Calculated properties

crystal & space group & system & functional & V/N [Å³ per atom] & measured \\
\hline
CdI2-type HfSe2 & - & -1.5% isotropic strain within the (0001) plane & PBE+D3(BJ) & 23.6 & - \\
CrNbTaC3 & Imm2 & - & PET-OMat-S (machine-learned potential) & 10.7 & - \\
Al2Ba3Si2 & Immm & -1% isotropic strain within the (001) plane & PET-OMAD-S (machine-learned potential) & 29.8 & unstrained Al2Ba3Si2 (Immm): volume 29.86 Å³/atom (diffraction) \\
PtOS & Cmmm & - & PET-OMAD-S (machine-learned potential) & 14.2 & - \\
TiTaSi2 & Cmmm & +1.6% isotropic strain within the (010) plane & r2SCAN & 15.4 & - \\
GaCuRe2 & P4/mmm & - & PBEsol & 13.5 & - \\
A15 V3Ge & Pm-3n & - & PET-OMat-S (machine-learned potential) & 13.5 & volume 13.65 Å³/atom (diffraction) \\
GaAlIn2N3As & Amm2 & - & LDA & 15.5 & - \\
WP & P-6m2 & - & PBE & 14.7 & WP (Pnma): volume 14.39 Å³/atom (diffraction) \\
Zn2HfSr & P4/mmm & uniaxial strain ε = +1% along [001] & PBEsol & 21.2 & - \\
AuInS3 & C2/c & - & r2SCAN & 22.2 & - \\
InAlO3 & P63/mmc & at 4.5 GPa & SevenNet-0+D3(BJ) (machine-learned potential) & 10.8 & - \\
B2 YZn & Pm-3m & - & rSCAN & 22.6 & volume 22.56 Å³/atom (diffraction) \\
Co2SbAsS2 & P21 & -0.8% biaxial strain in the (001) plane & PET-MAD-S 1.6 (machine-learned potential) & 15.4 & - \\
ZnMgO2 & P3m1 & - & PBE & 12.3 & - \\
GaCuTe2 & C2/m & - & r2SCAN & 22.6 & - \\